DFT results

C3H9ClSi (space group P21/m), at 1 GPa
functional: rVV10
volume: 9.8 Å³/atom
experimental value: C3H9ClSi (P21/m) at ambient pressure: volume = 11.72 Å³/atom (157 K, diffraction)

CuCaCl4 (space group I4/mcm)
functional: PBEsol
formation energy: -1.44 eV/atom

Al2Cu2ZnS6 (space group P1)
functional: PET-OMat-S (machine-learned potential)
volume: 20.2 Å³/atom

Ga2AlCu4BS8 (space group C2), -0.5% biaxial strain in the (001) plane
functional: HSE06
lattice constant a: 7.407 Å
lattice constant b: 10.08 Å
lattice constant c: 7.491 Å
density: 4.085 g/cm³
mean distance to the nearest neighbour: 2.165 Å
shortest distance from B to its first shell of neighbours: 1.959 Å

Cd6Zn4SeSTe8 (space group P1)
functional: r²SCAN
lattice constant a: 7.653 Å
lattice constant b: 8.856 Å
lattice constant c: 9.937 Å
density: 5.586 g/cm³
mean distance to the nearest neighbour: 2.606 Å
shortest distance from S to its first shell of neighbours: 2.352 Å

NpAlGa (space group P6/mmm), +3.6% biaxial strain in the (0001) plane, other dimensions held
functional: HISS
calculated band gap: 0.00 eV

Hg2Cd2STe3 (space group P3m1)
functional: HSE06
volume: 32.9 Å³/atom

CdPb4SeTe4 (space group I4/mmm)
functional: B3LYP
onset of strong absorption (10 per μm): 2.053 eV
reflectance at 589 nm: 51.71 %
refractive index at 589 nm: 6.047
extinction coefficient at 589 nm: 0.657
refractive index at 193 nm: 1.036
extinction coefficient at 193 nm: 1.575